Calculations on the (11-20) surface of SrLi4CTe [R3m] (10.6 Å film) with DFT-PBE (remark: doubtful: the gap is so narrow that the bands may be crossed or inverted) yield a calculated minimum vertical band gap of 0.144 eV.
With DFT (r2SCAN), we obtain for the (11-20) surface of delafossite CuInO2 [R-3m] (5.0 Å film) a surface formation energy of 1.12 J m-2.
Calculations on Na4Fe3ZnAs4 [Pmm2] with DFT-PBEsol yield an average DOS within approximately ±0.4 eV of the Fermi level of 0.622 states/eV per atom, a spin polarization around the Fermi energy of -34.61 % and a maximum local spin moment of 2.672 Bohr magnetons.
With DFT-PBEsol, we obtain for a neutral potassium vacancy in cubic perovskite potassium magnesium trifluoride (40-atom supercell, referenced to the pure elements) an E_f of 6.55 eV.
With hybrid DFT (HSE06), we obtain for a neutral cadmium vacancy (4-fold site) in Cd2PI [P3m1] (36 atoms/cell) a maximum local spin moment of 0.432 Bohr magnetons.
Calculations on neutral bismuth on the thallium site in thallium bismuth selenide [R-3m] (28 atoms/cell) with PBE0 (remark: doubtful) yield a total magnetic moment per cell of 0.000 Bohr magnetons.
With PET-OMat-S+D3(BJ) (machine-learned potential), we obtain for a zirconium-for-titanium substitution in tetragonal PTO [P4mm] (substituted fraction x = 1/6) (remark: doubtful: it relaxed to a cell whose proportions differ from the given one's by over 8%) a substitution energy E_sub of -0.82 eV.
With DFT (LDA), we obtain for Cu2OSe [C2] an average DOS within approximately ±0.4 eV of the Fermi level of 0.385 states/eV per atom.
Calculations on In2TeSe [R3m] with r2SCAN+D4 (remark: without LO-TO splitting) yield an ω_max(Γ) of 213 1/cm.
With AM05, we obtain for the (1 1 0) facet of Nb2W3 [C2/m] (12.8-Å-thick slab) (remark: doubtful: it includes the strain energy of another functional's geometry) a surface formation energy of 3.59 J m-2.
Calculations on the (010) surface of InGa2PSb2 [Imm2] (8.6 Å film) with PBE+D3 yield a conduction band minimum below the vacuum level of 4.10 eV.
Calculations on MnP-type PdGe [Pnma] with DFT-PBE yield an E_form of -0.46 eV per atom.
With DFT (LDA), we obtain for Y2Sc2InGaN6 [C2] (remark: doubtful: it includes the strain energy of another functional's geometry) an E_form of -1.70 eV per atom.
With DFT (r2SCAN), we obtain for the (11-20) facet of Cr2SbTe [P-6m2] (6.0-Å-thick slab) a WF of 4.49 eV.
Calculations on SnSi3C2Ge2 [P3m1] with DFT (r2SCAN) yield an average DOS within approximately ±0.4 eV of the Fermi level of 0.092 states/eV per atom.
With DFT (r2SCAN), we obtain for antifluorite Li2Se [Fm-3m] a V/N of 17.8 Å³ per atom. In experiments on it, the volume is 18.05 Å³/atom (diffraction).